At the HSE12s level, Ti3Pd2PtGe2Si [Amm2] shows a theoretical band-gap energy of 0.00 eV.
According to HISS, the (112̄0) facet of InPSZn [R3m, rhombohedral] (8.0 Å thick film) has a theoretical band-gap energy of 2.95 eV.
At the DFT-HSE06 level, the (001) facet of LaSi₃Sr [Cmcm, orthorhombic] (14.1 Å thick film) shows a theoretical band-gap energy of 0.00 eV.
At the MGGAC level, MoPd₈ [I4/mmm, tetragonal] shows a theoretical band-gap energy of 0.00 eV.
According to vdW-DF3-opt1, the (110) facet of half-Heusler AsIrTi [F4̄3m, cubic] (10.4 Å thick film) has a theoretical band-gap energy of 0.00 eV.
At the DFT (LDA) level, HfN₂Ti₂ [Immm, orthorhombic] shows a theoretical band-gap energy of 0.00 eV.
At the DFT-r2SCAN level, Ga₆NZr₁₀ [P3̄1m, trigonal] shows a theoretical band-gap energy of 0.00 eV.
At the DFT-HSE06 level, the (101̄0) facet of Al₃CoNi₂Zr₃ [P6̄2m, hexagonal] (11.7 Å thick film) shows a theoretical band-gap energy of 0.00 eV.
At the optB86b-vdW level, O₂W [Fm3̄m, cubic] shows a theoretical band-gap energy of 0.00 eV.
According to LMBJ, Fe3In2Si3 [P-1] has a theoretical band-gap energy of 0.22 eV.
According to PBEsol+DMFT, C₂N₂NiSe₂ [C2/m, monoclinic] has a theoretical band-gap energy of 2.38 eV.
At the HLE17 level, Ca₃Sr₄ [I4/mmm, tetragonal] shows a theoretical band-gap energy of 0.00 eV.
According to DFT-r2SCAN, CaCl₂HgO₂Sn [Cm, monoclinic] has a theoretical band-gap energy of 2.53 eV.
At the HSE12 level, the (100) surface of RaSr2F6 [I4/mmm] (6.3 Å film) shows a theoretical band-gap energy of 7.27 eV.
At the DFT-HSE06 level, the (11-20) surface of Au2Sb [P63/mmc] (4.2 Å film) shows a theoretical band-gap energy of 0.00 eV.
At the revTPSS level, O₄SnTi [I4₁md, tetragonal] shows a theoretical band-gap energy of 1.90 eV.
According to DFT-HSE06, the (10-10) surface of Mn2AlO6 [P-31m] (12.2 Å film) (remark: doubtful) has a theoretical band-gap energy of 0.42 eV.
According to DFT (LDA), the (110) facet of In₃P₂Sb [Cmc2₁, orthorhombic] (4.2 Å thick film) has a theoretical band-gap energy of 1.80 eV.
According to DFT-HSE06, the (100) surface of Co4Ni5 [I4/mmm] (14.7 Å film) has a theoretical band-gap energy of 0.00 eV.
At the HSE06+D3 level, Cl₂FLa [Cmcm, orthorhombic] shows a theoretical band-gap energy of 6.03 eV.
According to DFT-HSE06, the (010) facet of Fe₂Hf₃Si₄ [C2/m, monoclinic] (5.8 Å thick film) has a theoretical band-gap energy of 0.00 eV.
According to DFT-HSE06, a (101̄0)-oriented film of AlGdPd (ca. 12 Å thick) has a theoretical band-gap energy of 0.00 eV.
At the HSE12s level, the (100) facet of GaNbZr [I4/mmm, tetragonal] (7.6 Å thick film) shows a theoretical band-gap energy of 0.00 eV.
In the lab, TaB2 (P6/mmm) shows a band gap of 0 eV (metallic, no gap). At the DFT-PBEsol level, AlB2-type TaB2 [P6/mmm] shows a theoretical band-gap energy of 0.00 eV.
According to HISS+SOC, Ir₃Ni [I4/mmm, tetragonal] has a theoretical band-gap energy of 0.00 eV.
According to HISS, a sheet of MgGa2Te4 [R-3m] (2 layers) has a theoretical band-gap energy of 1.09 eV.
At the DFT-r2SCAN level, Al6SbPAs4 [Cm] shows a theoretical band-gap energy of 1.56 eV.
In experiments on bulk NiMoO4 (P2/c), the band gap is 1.7 eV (polycrystal, 295 K, optical reflectance edge). According to DFT-HSE06, the (001) surface of wolframite-type NiMoO4 [P2/c] (4.9 Å film) (remark: not the ground state) has a theoretical band-gap energy of 3.71 eV.
At the DFT (LDA) level, the (112̄0) facet of InSSbSn [R3m, rhombohedral] (4.8 Å thick film) shows a theoretical band-gap energy of 1.02 eV.
At the DFT-HSE06 level, NbCo3Al2 [P4/mmm] shows a theoretical band-gap energy of 0.00 eV.
According to HSE12s, PuOsB4 [Cmmm] (remark: not the ground state) has a theoretical band-gap energy of 0.00 eV.
According to DFT-HSE06, ordered Al₁.₅Ga₀.₅S₃ [Cm, monoclinic] has a theoretical band-gap energy of 3.94 eV.